Computed values

- HfPdCu in I4mm, No. 107: HSE06 density of states N(E) averaged over approximately E_F ± 0.2 eV 0.285 states/eV per atom, mean magnitude of the group velocity on the Fermi surface 6.554 10⁵ m/s
- Cs3RbOCl2 in Immm, No. 71: r2SCAN E_f -1.7 eV/atom
- orthorhombic potassium aluminate, -1.6% biaxial strain in the (001) plane: HSE06 computed minimum direct band gap 6.002 eV
- V5AlC2 in Immm, No. 71: PBEsol (remark: without LO-TO splitting) ω_max(Γ) 645 cm^-1
- Hf4WS4Se6 in P3m1, No. 156: r²SCAN+rVV10 (remark: doubtful: the average over energy may be far from the value at the Fermi level itself, and can even change the other way) density of states N(E) averaged over approximately E_F ± 0.4 eV 0.204 states/eV per atom
- Ga4NAs2P in R3m, at 7.5 GPa: revTPSS density of states N(E) averaged over approximately E_F ± 0.2 eV 0.059 states/eV per atom
- Cr3AlN2 in P6_3/mmc, No. 194: PBEsol incompressibility 220 GPa
- 3R-copper aluminum oxide, +1% uniaxial strain along [0001]: r2SCAN (remark: doubtful: two programs disagree under PBEsol) hole eff. mass (directional harmonic avg.) 2.179 m_0 [experimental value: unstrained CuAlO2 (delafossite 3R, R-3m): hole mass 0.9 m_e (single crystal, in the basal plane, 300 K, ARPES)]